Calculated properties

When unstrained KAuS (Cmcm) is measured, the volume is 26.89 Å³/atom (diffraction). When KAuS (Cmcm) (-1.6% uniaxial strain along [001]) is calculated with DFT-r2SCAN, the volume is 27 Å³/atom.
As measured, AlP (F-43m) has a band gap of 2.45 eV (300 K). When zinc-blende AlP (F-43m) is calculated with PBE+D3(BJ), the theoretical band gap is 1.6 eV.
We ran DFT (LDA) on NbVO5 (Cm) (+1.6% biaxial strain in the (001) plane) and found that its hole mass (harmonic mean over directions) is 2.089 m_e.
We ran DFT-PBEsol on Hf2TiN3 (Immm) (+1.5% biaxial strain in the (010) plane) and found that its lattice constant a is 3.172 Å, its lattice constant b is 4.385 Å, its lattice constant c is 9.493 Å, its density is 11.24 g/cm³, its mean distance to the nearest neighbour is 2.193 Å and its shortest distance from Ti to its first shell of neighbours is 2.193 Å.
We ran PW91 on HfSn₂SiO₈ (P3m1) and found that its mean electron mass is 0.71 m_e.
We ran PBE+D3(BJ) on MoSeTe (P3m1) and found that its density is 7.697 g/cm³, its mean distance to the nearest neighbour is 2.607 Å, its lattice constant a is 3.380 Å, its lattice constant c is 26.39 Å and its mean distance from the Mo site to its 6 nearest neighbours is 2.621 Å.
As measured, SrCuO2 (Cmcm) has a = 3.57, b = 16.32, c = 3.91 Å (300 K, on the paper's own axes). As measured, unstrained SrCuO2 (Cmcm) has a density of 5.32 g/cm³ (single crystal, X-ray density). We ran DFT-PBE on SrCuO₂ (Cmcm) ((001) in-plane biaxial strain of -1.5%) and found that its lattice constant a is 3.595 Å, its lattice constant b is 15.95 Å, its lattice constant c is 4.028 Å, its density is 5.266 g/cm³, its mean distance to the nearest neighbour is 2.023 Å and its shortest distance from O to its first shell of neighbours is 1.885 Å.
When Mo₂S₃Se (Imm2) ((001) in-plane biaxial strain of +1.5%) is calculated with PBE+D3(BJ), the energy relative to the unstrained cell is 3.039 meV/atom and the mean in-plane stress, positive in tension is 1.956 GPa.
We ran AM05 on zincblende tin carbide and found that its theoretical smallest direct gap is 0.856 eV.
We ran DFT-r2SCAN on GaAlNP (R3m) (remark: without LO-TO splitting) and found that its top optical phonon is 687 cm-1.
When CaZn₄Cu (Cmmm) ((001) in-plane biaxial strain of -0.75%) is calculated with DFT-PBEsol, the volume is 16 Å³/atom.
We ran DFT (LDA) on V₃WS₈ (Imm2) and found that its density of states within about 0.4 eV of the Fermi level is 0.569 states/eV per atom, its spin polarisation near the Fermi level is -6.73 % and its largest spin moment on one atom is 0.444 μB.
Measurements on Be (P63/mmc) find a bulk modulus of 114 GPa (isotropic). When Be (P63/mmc) is calculated with r2SCAN+D3(BJ), the bulk modulus is 129 GPa.
Measurements on NiF2 (P42/mnm) find a band gap of 9.0 eV. We ran DFT-HSE06 on rutile nickel fluoride (P4₂/mnm) and found that its theoretical band gap is 5.9 eV.
We ran DFT-PBE on Lu₂InGaO₆ (P-6m2) and found that its lowest optical phonon at the zone centre (negative if imaginary) is -55.94 cm⁻¹ and its mean electronic relative permittivity is 4.221.
In experiments on Nb2O5 (P2/m), the band gap is 3.1 eV (monoclinic, powder, diffuse reflectance spectroscopy). We ran GW (G0W0 from PBE) on niobium pentoxide (P2/m) and found that its theoretical band gap is 2.7 eV.
Measurements on Ag (Fm-3m) find a volume of 17.05 Å³/atom (293 K, diffraction). We ran PET-OMat-S (machine-learned potential) on silver (Fm-3m) and found that its volume is 18 Å³/atom.
We ran DFT-PBE on Pt₃Ni₄ (Cm) (magnetic moments reversed on every other (010) plane) and found that its net moment is 0.0 μB/atom.
We ran DFT-PBE on ScFeTe₃ (Pm-3m) and found that its volume is 27 Å³/atom.
We ran DFT (LDA) on ZrPtSSe₃ (Pm) and found that its volume is 21 Å³/atom.
We ran DFT-PBEsol on a freestanding sheet of GeGa₂Te₄ (remark: doubtful) and found that its work function is 4.9 eV.
We ran PBE+D3(BJ) on InGaSe2 (R3m) and found that its volume is 27 Å³/atom.
We ran DFT-PBE on RbLuSe2 (R-3m) (+3% uniaxial strain along [0001], other dimensions held) and found that its energy relative to the unstrained cell is 5.413 meV/atom and its uniaxial stress, positive in tension is 1.921 GPa.
In experiments on IrSn (P63/mmc), the volume is 19.05 Å³/atom (diffraction). We ran CHGNet 0.3.0 (machine-learned potential) on NiAs-type IrSn (P63/mmc) and found that its volume is 20 Å³/atom.
When K₅ClBr₄ (I4/mmm) is calculated with DFT-r2SCAN, the hole mass (harmonic mean over directions) is 1.797 m_e.
As measured, RbCdBr3 (Pnma) has a formation enthalpy of -727 kJ/mol, or -1.507 eV per atom (by solution calorimetry). We ran PET-OMAD-S+D3(BJ) (machine-learned potential) on RbCdBr3 (P63mc) and found that its energy of formation is -1.4 eV/atom.
We ran DFT-PBEsol on Ba₃Sn₂TiO₉ (P4/mmm) and found that its volume is 14 Å³/atom.
When WMoSe₂Te₂ (P3m1) is calculated with PET-OMat-S+D3(BJ) (machine-learned potential), the volume is 22 Å³/atom.
We ran HSEsol on Y₂Al₃BN₆ (Cm) (pressurized to 4.5 GPa) and found that its theoretical smallest direct gap is 3.342 eV.
When SnGe₅ (Imm2) ((100) in-plane biaxial strain of +2.4%) is calculated with DFT-PBEsol, the volume is 26 Å³/atom.
As measured, Si0.5Ge0.5 (alloy, amorphous) has an optical gap of 1.45 eV (film, hydrogenated a-Si,Ge:H, about 50 at.% Ge, glow discharge, Tauc plot). We ran r2SCAN+SOC on wurtzite SiGe and found that its theoretical band gap is 0.6 eV.
When SrAl₂HfO₆ (P4/mmm) is calculated with DFT-PBEsol, the elastic constant C33 is 385.2 GPa, the elastic constant C44 is 147.4 GPa, the Poisson's ratio (Hill average) is 0.223, the longitudinal speed of sound in a polycrystal is 7.559 km/s, the transverse speed of sound in a polycrystal is 4.513 km/s and the elastic Debye temperature is 691.4 K.